DFT results

Ga<sub>3</sub>As<sub>2</sub>Bi [I-4m2], fixed Ga<sub>3</sub>P<sub>2</sub>Bi cell; PET-OMAD-S (machine-learned potential); second-order elastic constant C<sub>44</sub> 36.39 GPa; ν (Hill average) 0.341; longitudinal sound velocity v<sub>l</sub> (polycrystalline) 4.170 km/s; polycrystalline transverse sound velocity 2.046 km/s; θ<sub>D</sub> from elastic constants 239.1 K
SnS<sub>2</sub>, two-dimensional crystal, ε<sub>biax</sub> = +3% in plane; PBEsol+D3(BJ); electron affinity (EA) 5.35 eV
In<sub>7</sub>P<sub>5</sub>As<sub>2</sub> [Imm2], Imm2 atomic arrangement with 29% mixed pairs; GFN1-xTB (tight binding); bulk modulus K 63 GPa
HT-clinoenstatite MgSiO<sub>3</sub>, biaxially strained by -0.5% in the (010) plane; HSE06@PBE; computed minimum direct band gap 6.578 eV [expt.: unstrained MgSiO3 (enstatite, Pbca): band gap 8.8 eV (300 K, normal-incidence specular reflectance)]
β-quartz SiO<sub>2</sub>, biaxially strained by +1.2% in the (10-10) plane; non-SCC DFTB (tight binding); V/N 13.2 Å^3/atom [expt.: unstrained SiO2 (P6222): volume 13.23 Å³/atom (diffraction)]
In<sub>2</sub>HfTaSi<sub>2</sub> [P-3m1]; PBE; computed E<sub>gap</sub> 0.00 eV
MoWSSe<sub>3</sub> [P3m1], +3% [0001] uniaxial strain; rev-vdW-DF2; average Poisson strain -0.111 %
MgCdZnO<sub>3</sub> [P3m1], biaxially strained by +2% in the (11-20) plane; PBEsol; lowest zone-centre optic mode frequency (negative when imaginary) 89.10 1/cm
Ba<sub>3</sub>GeSe<sub>4</sub> [Pm-3m]; PBEsol; calculated density 5.053 g/cm³; mean distance to the closest neighbouring atom 3.204 Å; cell parameter a 6.408 Å; average distance from the Se site to its 6 nearest neighbors 3.204 Å
PtPd2TiSi4 [Pm]; SevenNet-l3i5 (machine-learned potential) (remark: doubtful: it relaxed to a cell whose proportions differ from the given one's by over 8%; without LO-TO splitting); highest Γ-point phonon frequency 380 1/cm
Ti3GeO8 [P2], on the lattice of Sn3GeO8; LAK; computed minimum direct band gap 2.412 eV
SnO2 [P42/nmc]; PET-OMat-S (machine-learned potential); V/N 11.9 Å^3/atom [expt.: SnO2 (P42/mnm): volume 11.92 Å³/atom (diffraction)]
In<sub>3</sub>Cu<sub>3</sub>Sn<sub>2</sub> [Pmm2]; PBEsol; formation energy from the elements 0.15 eV per atom
Mo<sub>4</sub>SSe<sub>7</sub> [P3m1], biaxially strained by -1.5% in the (0001) plane; GLLB-SC; electron effective mass 0.54 m_0
Ti<sub>4</sub>CN<sub>3</sub> [Cmmm], biaxially strained by -0.5% in the (100) plane; GFN1-xTB (tight binding); V/N 9.3 Å^3/atom
Pb<sub>3</sub>CdSeTe<sub>3</sub> [Pmmm], -1.2% [010] uniaxial strain; GFN1-xTB (tight binding) (remark: without LO-TO splitting); highest Γ-point phonon frequency 165 1/cm
MnVFeO4 [C2/c]; r2SCAN; maximum site-projected spin moment 3.960 μ_B
HfW<sub>2</sub>S<sub>3</sub>Se<sub>3</sub>, two-dimensional crystal, ε<sub>biax</sub> = +1% in plane; HSE06@PBE; valence band maximum below the vacuum level 5.86 eV
KLaCrO<sub>4</sub> [Cmmm], without spin polarization; PBE; V/N 13.1 Å^3/atom
SiTe3S [Cm]; LDA; formation energy from the elements 0.05 eV per atom
NaFeF<sub>3</sub> [Cmcm]; PBE; total magnetic moment per atom 0.80 μB/atom
YAlN<sub>2</sub> [P3m1]; PBE (remark: doubtful); hole conductivity effective mass (directional harmonic mean) 1.968 m_0
FeB-type HfSi [Pnma], -1% uniaxial strain along [100]; r2SCAN; mean density of states in a window of roughly ±0.2 eV centred on E<sub>F</sub> 0.207 states/eV per atom; strain energy E<sub>s</sub> 1.088 meV/atom; uniaxial stress σ (positive in tension) -1.988 GPa
Ba2FeNbO6 [P4/mmm], +1.5% biaxial strain in the (001) plane; PBEsol; V/N 13.4 Å^3/atom